Computed values

At the DFT-PBEsol level, In$_{2}$YAl$_{3}$N$_{6}$ in Cm (under biaxial strain of +1% in the (001) plane) shows a lattice parameter a of 12.47 Å, a b lattice parameter of 3.377 Å, a unit-cell edge length c of 7.775 Å, a theoretical density of 5.059 g/cm3, a mean nearest-neighbor separation of 1.965 Å and a minimum first-shell coordination distance d$_{min}$ of Y of 2.165 Å.

According to rev-vdW-DF2, FeZnTe$_{2}$ in P$\bar{4}$m2 (+1.2% uniaxial strain parallel to [110]) has a net spin moment of 0.00 μB/atom.

According to DFT (LDA), ZnGaPS in R3m has a theoretical minimum direct band gap of 1.717 eV.

At the DFT-r2SCAN level, ordered Cs$_{1.5}$K$_{0.5}$VF$_{6}$ in P$\bar{4}$m2 shows a net spin moment of 0.11 μB/atom.

According to DFT-PBEsol, monoclinic zirconium dioxide in P2$_{1}$/c (+2% uniaxial deformation along [001], cell otherwise fixed) has a σ (uniaxial, tension positive) of 5.304 GPa.

According to PET-MAD-S 1.6 (machine-learned potential), lutetium tantalate (LuTaO$_{4}$) in P$\bar{4}$m2 (at a pressure of 9 GPa) has an average volume per atom of 10.6 Å^3/atom. In the lab, LuTaO4 (P2/c) at ambient pressure shows a volume of 11.92 Å³/atom (diffraction).

At the DFT-PBEsol level, HfGe2TiO8 in C2/m (+1% biaxial strain in the (010) plane) shows a theoretical bandgap energy of 1.41 eV.

According to SevenNet-0 (machine-learned potential), InLiO in P4/mmm has a C$_{44}$ of 18.58 GPa, a VRH Poisson's ratio of 0.298, a v$_{L}$ (polycrystal) of 4.258 km s⁻¹, a S-wave velocity of the polycrystalline material of 2.285 km s⁻¹ and an elastic Debye temperature θ$_{D}$ of 316.2 K.

According to DFT-r2SCAN, rocksalt tin antimonide in Fm$\bar{3}$m (+1% uniaxial deformation along [001], cell otherwise fixed) has a N(E) within ~0.2 eV of E$_{F}$ of 0.397 states/eV per atom, an average Fermi velocity of 14.25 10⁵ m/s, a strain energy per atom of 1.056 meV per atom and a σ (uniaxial, tension positive) of 1.235 GPa.

According to SevenNet-l3i5 (machine-learned potential), ordered InGa$_{0.5}$Al$_{0.5}$O$_{3}$ in P$\bar{6}$m2 (+1.6% uniaxial strain parallel to [0001]) has an average volume per atom of 11.7 Å^3/atom.

According to MACE-MPA-0 (machine-learned potential), ordered Ta$_{0.5}$Nb$_{0.5}$Si in R$\bar{3}$m (remark: without LO-TO splitting) has an ω$_{max}$(Γ) of 353 cm^-1.

According to DFT-PBEsol, CuSbOSe in R3m has an average volume per atom of 18.1 Å^3/atom.

At the DFT-PBEsol level, MnCoNi$_{6}$ in R$\bar{3}$m shows a lattice parameter a of 3.929 Å, a unit-cell edge length c of 19.24 Å, a theoretical density of 9.026 g/cm3 and a mean nearest-neighbor separation of 2.393 Å.

According to SevenNet-0 (machine-learned potential), ordered Hf$_{0.25}$Zr$_{0.75}$N in Pm$\bar{3}$m has a modulus of rigidity (Hill average) of 100.8 GPa, an E$_{Hill}$ of 268.6 GPa, a C$_{11}$ of 471.5 GPa, a C$_{12}$ of 165.3 GPa and a C$_{44}$ of 75.73 GPa.

At the DFT-PBE level, TaSbO$_{5}$ in Pm shows a theoretical density of 6.424 g/cm3, a mean nearest-neighbor separation of 1.939 Å, a lattice parameter a of 3.895 Å, a b lattice parameter of 3.865 Å, a unit-cell edge length c of 6.829 Å and a lattice angle β of the conventional cell of 105.8 deg.

At the HSE06@PBE level, orthorhombic strontium hydride shows a theoretical bandgap energy of 4.11 eV.

According to DFT-PBEsol, bct Sn in I4/mmm has a C$_{44}$ of 24.03 GPa.

At the DFT (LDA) level, K5SnAs3 in P21/c shows a theoretical bandgap energy of 0.56 eV.

At the DFT-PBEsol level, chromium vanadate-III (under biaxial strain of +2.4% in the (010) plane) (remark: not the ground state) shows an average volume per atom of 11.6 Å^3/atom. In the lab, unstrained CrVO4 (Cmcm) shows a volume of 11.38 Å³/atom (diffraction).

At the DFT-PBE level, In6PAs4Sb in R3 (-1% uniaxial strain along [1-100]) shows a strain energy per atom of 0.613 meV per atom and a σ (uniaxial, tension positive) of -0.632 GPa.

According to DFT-PBEsol, Ti$_{2}$NbC$_{2}$N in I4mm has an average volume per atom of 10.1 Å^3/atom.

At the DFT-PBEsol level, Sc$_{5}$InN$_{6}$ in Cmmm shows a theoretical minimum direct band gap of 0.427 eV.

According to MACE-MPA-0 (machine-learned potential), Sb$_{2}$TlP$_{3}$ in P$\bar{6}$m2 has a minimum optical phonon frequency ω$_{min}$ at the Γ point (imaginary modes negative) of 20.71 cm^-1.

According to DFT-PBEsol, Ni$_{3}$Pb$_{2}$ in R$\bar{3}$m has a N(E) within ~0.2 eV of E$_{F}$ of 0.713 states/eV per atom.